First-principles data

OsAs4 (C2221)
functional: r²SCAN
remark: doubtful
static k value: 27.1

Sc3MnIn2 (P4/mmm)
functional: HSE
calculated E_gap: 0.00 eV

Al4HfTiO10 (Amm2)
functional: HSE
wavenumber of the lowest-lying optical phonon at the Brillouin zone centre (negative if imaginary): 90.02 1/cm

H3S2 (P1)
functional: r²SCAN50
calculated smallest direct gap: 8.025 eV

KMnTe2 (I-4m2)
functional: r²SCAN
remark: doubtful: it relaxed to a cell whose proportions differ from the given one's by over 8%
DOS near E_F (about ±0.2 eV): 0.382 states/eV per atom
average band velocity magnitude at E_F: 4.057 10⁵ m/s
spin polarization near the Fermi level: 98.44 %
largest atomic spin magnetic moment: 4.274 μB

Ag4TeS7 (P1), +3.6% biaxial strain in the (001) plane
functional: DD-RSH-CAM
calculated E_gap: 2.74 eV

NbPt2 (Immm), uniaxial strain ε = +3% along [010]
functional: HISS
volume per atom: 15.6 Å^3/atom
measured: unstrained NbPt2 (Immm): volume = 15.60 Å³/atom (diffraction)

HfNbSn2S4Se4 (P-1)
functional: r²SCAN
DOS near E_F (about ±0.4 eV): 0.233 states/eV per atom

BaRh2Zn (R-3m)
functional: PET-OMAD-S (machine-learned potential)
remark: without LO-TO splitting
maximum zone-center phonon frequency (no LO-TO splitting): 237 1/cm

ScLa (P-3m1)
functional: WC
remark: doubtful: it includes the strain energy of another functional's geometry
formation energy per atom: 0.08 eV atom⁻¹

Cu2Sc2SO3 (Cm)
functional: r²SCAN
calculated E_gap: 1.50 eV

Be2Zn3CdSe2Te4 (C2)
functional: GGA-PBEsol
transverse acoustic velocity v_T in polycrystalline form: 2.159 km s⁻¹
Debye temperature (elastic): 245.9 K